## ordered AlSe₀.₅S₀.₅, two-dimensional structure, both in-plane lattice constants changed by +2%
MACE-MPA-0 (machine-learned potential) results
remark: without LO-TO splitting
ω_max(Γ): 413 cm-1

## ZnTiCO [R3m], (10-10) biaxial strain, ε = +1.5%
DFT (PBE) results
remark: without LO-TO splitting
ω_max(Γ): 723 cm-1

## BaPbSO₆ [F-43m]
DFT-LDA results
remark: without LO-TO splitting
ω_max(Γ): 770 cm-1

## tetragonal rutile SnO₂, (001) biaxial strain, ε = -1.6%
MACE-MPA-0 (machine-learned potential) results
remark: without LO-TO splitting
ω_max(Γ): 735 cm-1
observed: unstrained SnO2 (rutile, P42/mnm): highest zone-centre phonon 782 cm⁻¹ (single crystal, B2g)

## GaSbSTe2, sheet
SevenNet-l3i5+D3(BJ) (machine-learned potential) results
remark: without LO-TO splitting
ω_max(Γ): 264 cm-1

## ordered In₀.₅Al₀.₅As₀.₅P₀.₅ [Pmm2], constrained to the InGaAsP lattice
DFT (PBE) results
remark: without LO-TO splitting
ω_max(Γ): 378 cm-1

## CoNi2Cu2 [I4/mmm]
MACE-MPA-0 (machine-learned potential) results
remark: without LO-TO splitting
ω_max(Γ): 256 cm-1

## PbTiO₃ [Amm2]
DFT (PBEsol) results
remark: without LO-TO splitting
ω_max(Γ): 577 cm-1
observed: PbTiO3 (tetragonal perovskite, P4mm): highest zone-centre phonon 626.8 cm⁻¹ (ceramic, 300 K, unpolarised Raman)